* orthorhombic SbF₃ [Ama2, no. 40], pressurized to 1 GPa: PET-OMAD-S+D3(BJ) (machine-learned potential) (remark: without LO-TO splitting) ω_max(Γ) 535 cm-1
* monoclinic MgAgGaTe₃ [Cm, no. 8]: HSE03 (remark: without LO-TO splitting) ω_max(Γ) 261 cm-1
* tetragonal SrCuO₂, [100] axis strained uniaxially by +0.75%: PET-OMAD-S (machine-learned potential) (remark: without LO-TO splitting) ω_max(Γ) 516 cm-1; vs experimental value: unstrained SrCuO2 (Cmcm): highest zone-centre phonon 580 cm⁻¹ (single crystal, polarized far-infrared reflectivity fit)
* tetragonal TiCoSi [P4/nmm, no. 129], pressurized to 5 GPa: r2SCAN meta-GGA (remark: without LO-TO splitting) ω_max(Γ) 447 cm-1
* MgHgSe2 [P3m1]: r2SCAN meta-GGA (remark: without LO-TO splitting) ω_max(Γ) 297 cm-1
* tetragonal SrMgPd₆ [P4/mmm, no. 123]: DFT (PBEsol) (remark: without LO-TO splitting) ω_max(Γ) 272 cm-1
* tetragonal Li₄OI₂ [I4/mmm, no. 139]: r2SCAN meta-GGA (remark: doubtful: two programs disagree under PBEsol; without LO-TO splitting) ω_max(Γ) 594 cm-1
* β-Ga₂O₃ [C2/m, no. 12], -2% biaxial strain parallel to (001): DFT (PBEsol) (remark: without LO-TO splitting) ω_max(Γ) 744 cm-1; vs experimental value: unstrained Ga2O3 (beta (monoclinic), C2/m): highest zone-centre phonon 766.2 cm⁻¹ (single crystal, Raman spectroscopy)